Simulation summary

## Tm2TeO6 in P321
r²SCAN+rVV10 results
K0: 146 GPa

## beryllium aluminum boride (Be5Al3B4) in P-4m2
PBE results
K0: 141 GPa

## silver molybdenum telluride (AgMo3Te3) in P63/m
r2SCAN results
K0: 40 GPa

## Gd6Tl2BN in Fm-3m
r2SCAN results
K0: 72 GPa

## 2-MnP4 in P-1
r²SCAN+rVV10 results
K0: 147 GPa

## tungsten beryllium boride (WBeB) in P63/mmc
PBE results
K0: 274 GPa

## intermetallic Pt2Zn3Al in Cmmm
r2SCAN results
K0: 128 GPa

## alpha-strontium phosphate
r2SCAN results
K0: 96 GPa
observed: bulk modulus = 89.5 GPa (powder, room-temperature synchrotron XRD in multianvil press to 20 GPa)

## Hg3Br5Cl in Cmc21
r²SCAN+rVV10 results
K0: 12 GPa

## PrFe4B4 in P42/n
PBE results
K0: 217 GPa

## TlPb2SbTe4 in R-3m
r2SCAN results
K0: 33 GPa

## nickel aluminum boride (Ni3AlB) in Pm-3m
r2SCAN results
K0: 196 GPa

## intermetallic Ta6Fe2Ni in I4/mcm
r2SCAN results
K0: 213 GPa

## iridium tin boride (Ir6Sn5B2) in P-62m
PBE results
K0: 172 GPa

## palladium titanium oxide (PdTi2O6) in P-31m
r²SCAN+rVV10 results
K0: 71 GPa

## sodium tantalum tungsten oxide (NaTaWO6) in Ima2
r2SCAN results
K0: 96 GPa

## cobalt sulfarsenide in Pmn21
r2SCAN results
K0: 141 GPa

## BeCo2O4 in Fd-3m
r²SCAN+U results
K0: 246 GPa

## barium rhodium tin germanide (BaRh2SnGe) in P4/nmm
r2SCAN results
K0: 95 GPa

## wurtzite lithium bromide
r2SCAN results
K0: 21 GPa
observed: LiBr (NaCl structure, Fm-3m): bulk modulus = 23.8 GPa (298 K, adiabatic)

## osmium titanium germanide (Os2TiGe) in Fm-3m
r2SCAN results
K0: 279 GPa

## Cr3GaC in Pm-3m, no spin
r2SCAN results
K0: 243 GPa

## NiBe4Al in F-43m
r2SCAN results
K0: 149 GPa

## Sb6O13 in C2
r2SCAN results
K0: 115 GPa

## hafnium beryllium carbide (HfBe2C2) in P-3m1
r2SCAN results
K0: 224 GPa

## hafnium vanadium fluoride (HfVF8) in Cccm
r²SCAN+rVV10 results
K0: 41 GPa

## gadolinium lutetium arsenide (Gd3LuAs4) in Pm-3m
r2SCAN results
K0: 80 GPa

## lithium aluminum boride (Li2AlB) in F-43m
r2SCAN results
K0: 78 GPa

## rubidium sulfide (RbS) in Pbam
r²SCAN+rVV10 results
K0: 22 GPa

## ScMgSi in Pnma
r2SCAN results
K0: 80 GPa

## chromium manganese arsenide (Cr5MnAs2) in P-4m2
PBE results
K0: 207 GPa

## C15 YPt2
PBE results
K0: 163 GPa